Simulation summary

Experiment gives MgGeN2 (Pna21) a band gap of 4.28 eV (film, optical transmittance). PBE predicts that MgGeN$_{2}$ (magnesium germanium nitride) (space group R$\bar{3}$m, #166) (-0.8% uniaxial strain along [0001]) has a calculated min. direct gap of 2.720 eV.
PBEsol gives TaNb$_{2}$Ru$_{9}$ (space group P$\bar{3}$m1, #164) (-0.8% biaxial strain in the (10-10) plane) a density of states within about 0.4 eV of the Fermi energy of 1.085 states/eV per atom, an energy difference ΔE with respect to the unstrained lattice of 3.461 meV/atom and a mean biaxial stress (tension positive) of -4.675 GPa.
PBEsol gives TaCrAl$_{10}$ (space group P312, #149) a calculated density of 4.560 g/cm³, a mean nearest-neighbour distance of 2.715 angstrom, a cell length a of 4.891 angstrom, a c-axis length of 8.837 angstrom and an average nearest-neighbor distance at the 12-coordinate Cr site of 2.754 angstrom.
PET-OMat-S (machine-learned potential) predicts that Zr$_{2}$SiGeTe$_{8}$ (space group Pmmm, #47) (remark: without LO-TO splitting) has a highest phonon wavenumber at q = 0 (without LO–TO splitting) of 258 cm⁻¹.
PBE gives Pb$_{2}$HfSnO$_{6}$ (space group P4/mmm, #123) a calculated min. direct gap of 2.452 eV.
PET-OMAD-S (machine-learned potential) predicts that orthorhombic platinum monosilicide (+2% biaxial strain in the (001) plane, other dimensions held) has a lowest optical phonon frequency at Γ (imaginary shown as negative) of -34.22 cm⁻¹.
PBE gives InGa$_{4}$AlSb$_{6}$ (space group P3m1, #156) an average volume per atom of 31.2 Å³ per atom.
When InP (F-43m) is measured, the volume is 25.41 Å³/atom (diffraction). MS2 predicts that wurtzite indium monophosphide (space group P6$_{3}$mc, #186) has an average volume per atom of 25.7 Å³ per atom.
r²SCAN predicts that HfPdSi$_{2}$ (space group Pmc2$_{1}$, #26) has an average volume per atom of 16.4 Å³ per atom.
CHGNet 0.3.0 (machine-learned potential) predicts that ZrHfCN (space group Cm, #8) (+3% biaxial strain in the (010) plane) has an average volume per atom of 12.8 Å³ per atom.
PBE predicts that YSc$_{2}$In$_{2}$N$_{5}$ (space group R3m, #160) (remark: without LO-TO splitting) has a highest phonon wavenumber at q = 0 (without LO–TO splitting) of 586 cm⁻¹.
PBEsol gives θ-aluminum(III) oxide (space group C2/m, #12) (-2% biaxial strain in the (001) plane) an orientationally averaged effective hole mass (harmonic average) of 4.211 m_e and a mean biaxial stress (tension positive) of -7.229 GPa.
PBEsol predicts that FeCoNi$_{2}$ (space group Pmmm, #47) has a maximum distance from Ni to its first-shell neighbors of 2.486 angstrom.
BLYP gives HfTi$_{2}$VSi$_{4}$ (space group Pmmm, #47) a calculated E$_{gap}$ of 0.00 eV.
PBEsol predicts that Ba$_{2}$SnPbO$_{6}$ (space group P4/mmm, #123) has a lowest optical phonon frequency at Γ (imaginary shown as negative) of 73.63 cm⁻¹.
PBEsol gives SrTiO$_{3}$ (strontium titanium trioxide) (space group P6$_{3}$/mmc, #194) (+1% uniaxial strain along [1-100]) an orientationally averaged effective hole mass (harmonic average) of 1.708 m_e, an energy difference ΔE with respect to the unstrained lattice of 0.113 meV/atom and an axial stress under uniaxial loading (tensile positive) of 1.623 GPa.